DFT results

At the DFT-PBEsol level, RuO2 (ruthenium dioxide) (space group #136) (-1% axial strain in the [001] direction) shows a V/N of 10.3 A^3/atom. In experiments on unstrained RuO2 (P42/mnm), the volume is 10.46 Å³/atom (diffraction). At the r2SCAN+rVV10 level, zinc-blende SiGe (space group F-43m) shows a V/N of 21.3 A^3/atom. According to SevenNet-0 (machine-learned potential), ThDy (space group #221) (remark: not the ground state) has a V/N of 31.8 A^3/atom. According to rigid-ion Morse (force field), Mg2TiSiO6 (space group #146) has a V/N of 9.9 A^3/atom. At the DFT-PBEsol level, B2 IrAl (space group Pm-3m) shows a V/N of 13.4 A^3/atom. According to DFT-PBE, trigonal tellurium has a V/N of 34.6 A^3/atom. Measurements on it find a volume of 34.00 Å³/atom (diffraction). At the PET-OMat-S (machine-learned potential) level, Mn2OSe (space group P-4m2) (-1% biaxial strain in the (001) plane) shows a V/N of 19.5 A^3/atom. At the PET-OMat-S (machine-learned potential) level, FeNiP (space group #6) (biaxial ε∥ = -1%, (010) plane) shows a V/N of 10.9 A^3/atom. According to rev-vdW-DF2, Ge2Bi2Se5 (space group P-3m1) has a V/N of 26.1 A^3/atom. According to PBE+D3, rock-salt strontium oxide (space group #225) has a V/N of 17.2 A^3/atom. As measured, SrO (Fm-3m) has a volume of 17.18 Å³/atom (diffraction). According to PET-OMat-S (machine-learned potential), MoRu (space group #187) has a V/N of 14.7 A^3/atom. At the DFT-PBEsol level, rock-salt TiC (space group Fm-3m) shows a V/N of 9.9 A^3/atom. Experimentally, it has a volume of 10.13 Å³/atom (diffraction). At the DFT-PBE level, V2CN (space group #123) (biaxial ε∥ = -2.4%, (110) plane) shows a V/N of 8.5 A^3/atom. At the DFT-PBE level, zinc-blende ZnS (space group F-43m) (+1% biaxial strain in the (001) plane) shows a V/N of 20.2 A^3/atom. In experiments on unstrained ZnS (F-43m), the volume is 19.78 Å³/atom (diffraction). At the PET-OMat-S (machine-learned potential) level, CaZrPd4P4 (space group C2/m) shows a V/N of 16.2 A^3/atom. According to PET-MAD-S 1.6+D3(BJ) (machine-learned potential), GaAl2N3 (space group #164) has a V/N of 10.1 A^3/atom.